Pb substituting for Sn in SrSnO3 (R-3c) (1 in 8) was studied in vdW-DF2, where its calculated largest energy gap near the Fermi level equals 1.005 eV and its calculated E_gap (HOMO-LUMO) equals 1.005 eV. Experimentally, undoped SrSnO3 (perovskite, Pnma) has an optical gap of 4.06 eV. Within HSE06, the point defect Sn(Ga) (site 5 of 5) in AlGa5N3As3 (No. 156) (1 of 15 replaced) (remark: doubtful: it includes the strain energy of another functional's geometry) is found to have an energy of substitution of 2.01 eV. Si4GeSn3 (No. 25) was studied in r²SCAN, where its DOS within ~0.4 eV of EF equals 0.048 states/eV per atom. Within PBEsol, AlCoAg2F7 weberite (remark: doubtful) is found to have a calculated largest energy gap near the Fermi level of 0.448 eV. AuCuCs2Br6 (No. 139) was studied in HISS+SOC, where its calculated direct band gap equals 1.854 eV. The (100) surface of YRhAu2 (I4/mmm) (6.0 Å film) was studied in PBEsol, where its surface energy σ equals 1.83 J m-2. Within HSE06, a thin film exposing the (101) face of GaPtSi (thickness ≈ 10 Å, indices referred to the ordered cell, Sn substituted for the outermost Ga) (remark: doubtful) is found to have a DOS within ~0.2 eV of EF of 0.209 states/eV per atom. Within r2SCAN+D3(BJ), IrK2O4 (001) (No. 12) (5.8 Å slab) is found to have an E_vac − E_VBM of 3.08 eV. Within r²SCAN, SnZrScC (10-10) (No. 186) (11.6 Å slab) (remark: doubtful) is found to have a DOS within ~0.2 eV of EF of 0.413 states/eV per atom. Within rVV10, V2O5 (P21/c) is found to have a volume of 14.6 Å^3/atom. Experimentally, V2O5 (Pmmn) has a volume of 12.80 Å³/atom (292 K, diffraction). Ga3PtMg (100) (No. 107) (7.6 Å slab) was studied in PBEsol, where its surface energy σ equals 1.00 J m-2. Within PBEsol, the (100) surface of Mg2Ru2P (P4/mbm) (6.0 Å film) is found to have a surface energy σ of 2.00 J m-2.